Computed values

tetragonal As2GaPSb2 (I-4m2, #119) was studied in PET-MAD-S 1.6 (machine-learned potential), where its atomic volume equals 28.2 Å³/atom.
Within PBEsol, Ti3AlO6 (R3) is found to have an atomic volume of 9.8 Å³/atom.
Measurements on unstrained Na2Se (Fm-3m) find a volume of 26.31 Å³/atom (diffraction). antifluorite sodium selenide (Fm-3m, #225) ([001] axis strained uniaxially by +1%) was studied in MACE-MPA-0 (machine-learned potential), where its atomic volume equals 26.8 Å³/atom.
orthorhombic CPbSnTi (Pmm2, #25) was studied in PBE+D3(BJ), where its atomic volume equals 21.7 Å³/atom.
Measurements on PbZrO3 (Pbam) find a volume of 14.25 Å³/atom (300 K, diffraction). tetragonal PZO (I4/m, #87) was studied in PBE, where its atomic volume equals 18.0 Å³/atom.
When unstrained LaCuOSe (P4/nmm) is measured, the volume is 18.19 Å³/atom (diffraction). tetragonal lanthanum copper oxyselenide (P4/nmm, #129) ([100] axis strained uniaxially by +1%) was studied in MACE-MPA-0+D3(BJ) (machine-learned potential), where its atomic volume equals 17.6 Å³/atom.
hexagonal BeN2Ti (P-6m2, #187) was studied in LDA, where its atomic volume equals 10.7 Å³/atom.
trigonal ordered Cd0.5Hg0.5BeS2 (P3m1, #156) ([0001] axis strained uniaxially by -1.5%) was studied in PET-OMat-S (machine-learned potential), where its atomic volume equals 20.0 Å³/atom.
Within PBE, W2NbAl9 (P-1) is found to have an atomic volume of 15.5 Å³/atom.
When LiCl (Fm-3m) is measured, the volume is 17.00 Å³/atom (diffraction). rock-salt lithium chloride (Fm-3m, #225) was studied in PBEsol, where its atomic volume equals 16.2 Å³/atom.
Within PET-OMat-S (machine-learned potential), rhombohedral CrInO3 (R3c, #161) ((11-20)-plane biaxial strain: -2%) is found to have an atomic volume of 11.3 Å³/atom.
cubic Mo3Ti (Pm-3n, #223) was studied in PET-OMat-S (machine-learned potential), where its atomic volume equals 16.0 Å³/atom.